DFT results

AlGa3N2P2(11-20) in R3m, #160, 8.8 Å thin film
functional: vdW-DF3-opt2
remark: doubtful: it includes the strain energy of another functional's geometry
γ_surf: 0.66 J m-2

In2AuPt2La3Mg in Amm2, #38, substitutional Ag impurity at the In site, 1 of 8 replaced
functional: r2SCAN+D3(BJ)-ATM
mean density of states in a window of roughly ±0.4 eV centred on E_F: 0.605 states/eV per atom

Cu2HgGeSe2Te2 in Fmm2, (110) surface, 11.9 Å film
functional: HSE12
calculated electronic band gap: 0.52 eV

Al2Co3Si in P4/mmm, #123
functional: r2SCAN
mean density of states in a window of roughly ±0.2 eV centred on E_F: 0.309 states/eV per atom
spin polarization ratio near the Fermi energy: 58.81 %
largest on-site spin moment: 0.687 μB

CaRuCuSi2 in I-4m2
functional: PET-MAD-S 1.6 (machine-learned potential)
lowest zone-centre optic mode frequency (negative when imaginary): 165.2 cm-1

Cr3Cu2AsS8 in R-3m, #166
functional: r2SCAN
mean density of states in a window of roughly ±0.4 eV centred on E_F: 0.373 states/eV per atom
spin polarization ratio near the Fermi energy: 32.18 %
largest on-site spin moment: 2.785 μB

AlIn5Ga2Te2Se6 in Pm
functional: SCAN+rVV10
remark: doubtful: it includes the strain energy of another functional's geometry
heat of formation: -0.53 eV per atom

X1-Lu2SiO5, substitutional S impurity at the O site (site 2 of 5), 1 of 20 replaced
functional: PBEsol
energy of substitution: 3.48 eV

Sn5AlGe8Te14 in P1, #1, pair in the close arrangement
functional: BEEF-vdW
remark: doubtful: it includes the strain energy of another functional's geometry
pair interaction energy (negative = attractive): -0.231 eV

SrBaSi(100) in Pnma, #62, 12.6 Å thin film
functional: HSE06
γ_surf: 0.51 J m-2

Ni3Ti3Ge2Si(10-10) in P-62m, #189, 16.0 Å thin film
functional: HSE06
E_vac − E_F: 3.65 eV

Al2Y6C, thin (111)-oriented layer, thickness t ≈ 11 Å (ordered-cell indices)
functional: r2SCAN
mean density of states in a window of roughly ±0.2 eV centred on E_F: 0.620 states/eV per atom

Zr2C in P-3m1, #164, neutral C monovacancy, C-rich case, periodic cell with 27 atoms
functional: HSE06
remark: doubtful: it includes the strain energy of another functional's geometry
ΔE_f: 2.86 eV

TlHg2CsTe2Se2 in C2, #5
functional: CAM-B3LYP
remark: doubtful: it includes the strain energy of another functional's geometry
mixing energy relative to CsHg2TlTe4 and CsHg2TlSe4 in the I222 structure: 5.707 meV/atom

Mo2Se3Te in Pm, #6, substitutional In impurity at the Mo site (next to 2 Mo, 5 Se and 1 Te), 1 of 8 replaced
functional: MS0
remark: doubtful: it includes the strain energy of another functional's geometry
energy of substitution: 2.31 eV

AgZr2Hf(110) in P4/mmm, #123, 4.4 Å thin film
functional: r2SCAN
γ_surf: 1.62 J m-2

MoWS2Se2 in P2/m, #10, ultrathin sheet, 1 layer thick
functional: HISS+SOC
calculated electronic band gap: 2.01 eV
measured: MoWS2Se2 (alloy, P63/mmc): optical gap 1.74 eV (nanostructure, UV-Vis absorbance)

Li2AlGaSe4 in C2
functional: r2SCAN
volume per atom: 23.2 Å³ per atom

Pb2Pd3Se2 in R-3m, #166, substitutional Sb impurity at the Pb site (6-fold site), 1 of 8 replaced
functional: TM
remark: doubtful: it includes the strain energy of another functional's geometry
energy of substitution: 0.40 eV

GaIr5NiFe5 in P1, #1
functional: PBEsol
remark: not the ground state
mean density of states in a window of roughly ±0.4 eV centred on E_F: 1.158 states/eV per atom
spin polarization ratio near the Fermi energy: 1.26 %
largest on-site spin moment: 2.520 μB
mixing energy relative to Fe5Ni6Ga and Fe5Ir6Ga in the C2/m structure: 7.945 meV/atom

rhombohedral NbLiO3 in R3c, #161, substitutional Se impurity at the O site, 1 of 24 replaced
functional: r2SCAN
energy of substitution: 5.34 eV

InNbZr2(110) in P4/mmm, #123, 9.9 Å thin film
functional: r2SCAN+D3(BJ)
E_vac − E_F: 4.34 eV

MoCoP in Pnma, (100) surface, 8.6 Å film
functional: HSE06
remark: doubtful: it includes the strain energy of another functional's geometry
γ_surf: 3.35 J m-2

CuNiSr2P2 in P-6m2, #187, neutral interstitial P, cell size N_atoms = 24
functional: PBEsol
mean density of states in a window of roughly ±0.4 eV centred on E_F: 0.314 states/eV per atom

C14 WBe2 in P63/mmc, #194, substitutional Cr impurity at the W site, 1 of 12 replaced
functional: r2SCAN
mean density of states in a window of roughly ±0.4 eV centred on E_F: 0.231 states/eV per atom

SnNi2Sb, thin (010)-oriented layer, thickness t ≈ 10 Å (ordered-cell indices)
functional: HSE06
E_vac − E_F: 4.55 eV

LiSr4B3N6 in Im-3m, neutral B vacancy, 28-atom cell, from the pure elements
functional: r2SCAN
ΔE_f: 5.11 eV

MoSeTe in Imm2, #44, ultrathin sheet, 1 layer thick
functional: r2SCAN+rVV10
calculated electronic band gap: 1.28 eV

LaTlInBiSe4 in P2/m
functional: PBEsol
G_Hill: 19.82 GPa
polycrystalline Young's modulus (Hill): 50.99 GPa
maximum zone-centre phonon frequency ω_max of the modelled cell: 153.9 cm-1
mixing energy relative to LaIn2BiSe4 and LaTl2BiSe4 in the P2/m structure: 6.769 meV/atom
ν_H: 0.286
aggregate compressional wave velocity V_P: 3.101 km/s

scheelite WSrO4 in I41/a, #88, substitutional Pt impurity at the W site, x_Pt = 25%
functional: PBEsol
remark: doubtful
calculated widest gap in the density of states around E_F: 1.396 eV

NbTa7(100) in I4/mmm, #139, 4.6 Å thin film
functional: r2SCAN+SOC
remark: doubtful: it includes the strain energy of another functional's geometry
γ_surf: 2.57 J m-2

wurtzite InP in P63mc, Sb substituting for P, 5.56% Sb
functional: DD-PBE0
calculated widest gap in the density of states around E_F: 1.051 eV
calculated electronic gap between occupied and empty levels: 1.051 eV
measured: InP (P63mc): band gap 1.42 eV (nanostructure, 300 K, photoluminescence)